compound & symmetry & system & expt. & method & result \\
\hline
Sc10As3Te3 & P-62m & - & - & PBEsol & compression modulus 87 GPa \\
GaZn & No. 63 & - & - & revTPSS & magnetization M 0.00 μ_B/atom \\
IrNi$_{3}$Sc$_{2}$Ge$_{4}$ & No. 99 & - & - & r²SCAN & computed electronic band gap 0.00 eV \\
Cu2HgGeSe3S & Cm & - & - & r²SCAN+rVV10 & mass per unit volume 6.31 g/cc; energy relative to competing phases 11 meV/atom; energy of cohesion 3.34 eV/atom; total DOS at the Fermi energy 0.00 per eV per atom \\
Fe2(C2H10N2)(SO4)2F2·2H2O & P-1 & - & - & r²SCAN+rVV10 & mass per unit volume 2.47 g/cc; energy relative to competing phases 80 meV/atom; energy of cohesion 4.13 eV/atom \\
soda niter (NaNO$_{3}$) & - & - & volume = 12.48 Å³/atom (293 K, diffraction) & r²SCAN+rVV10 & cell volume per atom 11.7 A^3/atom \\
BiNi$_{2}$Te (0001) surface & No. 187 & no spin & - & RPBE & specific surface energy 0.20 J/m^2 \\
CaCTeO$_{5}$ & No. 61 & - & density = 4.171 g/cm³ (mroseite, X-ray density) & r²SCAN+rVV10 & mass per unit volume 4.30 g/cc; energy relative to competing phases -15 meV/atom; energy of cohesion 5.32 eV/atom \\
Ga4SnSb2Se & I-42m & - & - & the study of doping limits (r²SCAN, against HSE06's band edges) & n-type doping limit below the CBM 0.32 eV; p-type pinning level E$_{pin}$ − E$_{VBM}$ 0.15 eV \\
Bi$_{2}$Ag$_{2}$La & No. 63 & - & - & r²SCAN+rVV10 & compression modulus 65 GPa \\
YSF & Cmcm & - & - & HSE06 & computed minimum direct band gap 4.43 eV; computed fundamental gap including spin–orbit effects 4.12 eV \\
PtLaO$_{3}$ & No. 57 & - & - & r²SCAN & largest atomic magnetic moment 0.40 μB; μ_0M_s 0.00 T; lowest energy among non-FM spin configurations, referenced to FM -5 meV per magnetic atom \\
double perovskite NbGdBa$_{2}$O$_{6}$ & No. 87 & - & volume = 15.33 Å³/atom (diffraction) & r²SCAN & cell volume per atom 15.4 A^3/atom \\
TiVC & Pnma & - & - & a learned potential, on slabs that it relaxed and DFT didn't & weighted surface energy ⟨γ⟩ from the Wulff construction (slabs optimised with an ML potential, not with DFT) 3.03 J/m^2; relative area of the predominant {hkl} family on the equilibrium crystal shape (ECS), from MLIP-optimized slabs without DFT reoptimization 21 %; flatness of the equilibrium crystal shape from slabs relaxed with a machine-learning potential rather than DFT 1.167; elongation of the Wulff construction from slabs optimized with a machine learning interatomic potential but not with DFT 1.01; ECS sphericity from MLFF-relaxed slabs without DFT relaxation 0.96 \\
Cu$_{2}$Y$_{2}$Ge$_{3}$ & No. 63 & - & - & r²SCAN & compression modulus 102 GPa \\
Gd2HfN3 & C2/m & - & - & r²SCAN & largest atomic magnetic moment 6.91 μB; μ_0M_s 0.00 T; spin polarization ratio at the Fermi energy (absolute value) 0.00 %; lowest energy among non-FM spin configurations, referenced to FM -8 meV per magnetic atom \\
zinc-blende ZnSe & F-43m & - & - & r²SCAN's harmonic phonons, and in part a learned potential's expansion of a structure that it relaxed and DFT didn't & zero-point correction to E$_{g}$ calculated with r2SCAN phonons -78 meV; zero-point plus thermal band-gap renormalisation at 300 K (r²SCAN phonons) -173 meV; temperature coefficient of the bandgap dE_g/dT around 300 K using r2SCAN phonons -0.448 meV/K \\
Ruddlesden-Popper SnBa$_{2}$O$_{4}$ & - & - & - & HSE06 & computed minimum direct band gap 4.72 eV; computed fundamental gap including spin–orbit effects 4.37 eV \\
TiPb$_{2}$O$_{4}$ & No. 62 & - & - & r²SCANh & computed electronic band gap 3.46 eV \\
Ga$_{3}$In$_{2}$P$_{3}$S$_{3}$ & No. 25 & - & - & HSE06 & formation energy -0.57 eV/atom \\
Ru$_{15}$HgC$_{64}$O$_{64}$ & No. 12 & - & - & HSE06 & computed electronic band gap 2.89 eV \\
PdGe$_{32}$Si$_{31}$ & No. 215 & - & - & r²SCAN & formation energy 0.03 eV/atom \\
TbZn2Ga2 & I4/mmm & (103) surface & - & r²SCAN & specific surface energy 1.14 J/m^2 \\
Cu$_{3}$YS$_{3}$ & No. 148 & - & - & an optimally tuned hybrid (PBE-based, with a spin-orbit correction) & computed E$_{g}$^dir − E$_{g}$ (optimally tuned hybrid) 0.28 eV \\